DFT results

## Au2CaSb (space group Pmmm)
r²SCAN results
resistivity times mean free path along worst axis: 44.1 ×10⁻¹⁶ Ω m²

## Pd8InTe2 (space group C2/m)
r²SCAN results
states at the Fermi level per eV per atom of its element (Pd 4d): 0.30
states at the Fermi level per eV per atom of its element (In 5s): 0.13
states at the Fermi level per eV per atom of its element (In 5p): 0.18
states at the Fermi level per eV per atom of its element (Te 5s): 0.041
states at the Fermi level per eV per atom of its element (Te 5p): 0.47

## Al7CaCu2Y2 (space group R-3m)
r²SCAN results
field gradient Vzz (Ca): 0.98 ×10²¹ V/m²
field gradient's asymmetry (Ca): 0.00
quadrupole coupling size (Ca): 0.963 MHz
highest NQR line (Ca): 0.206 MHz
field gradient Vzz (Y): 2.01 ×10²¹ V/m²
field gradient's asymmetry (Y): 0.00

## BaGaInMg2 (space group I4mm)
r²SCAN results
field gradient Vzz (Ba): 6.66 ×10²¹ V/m²
field gradient's asymmetry (Ba): 0.00
quadrupole coupling size (Ba): 38.0 MHz
highest NQR line (Ba): 19.0 MHz
field gradient Vzz (Mg): 0.46 ×10²¹ V/m²
field gradient's asymmetry (Mg): 0.14

## C5H2Br2S3 (space group P2_1/c)
r²SCAN+rVV10 shifted to the HSE06 gap results
refractive index at 589 nm (at 6° from c): 1.90
refractive index at 589 nm (along b): 2.01
refractive index at 589 nm (nearly perpendicular to the bc plane): 2.18

## AgSc8Te3 (space group Pm)
r²SCAN results
volume: 23.6 Å³ per atom

## SrMg(SO4)2 (space group R-3)
HSE results
calculated band gap: 8.22 eV

## H16N7Se3Sn (space group P-1)
r²SCAN+rVV10 results
volume: 10.7 Å³ per atom
lab value: volume = 11.04 Å³/atom (293 K, diffraction)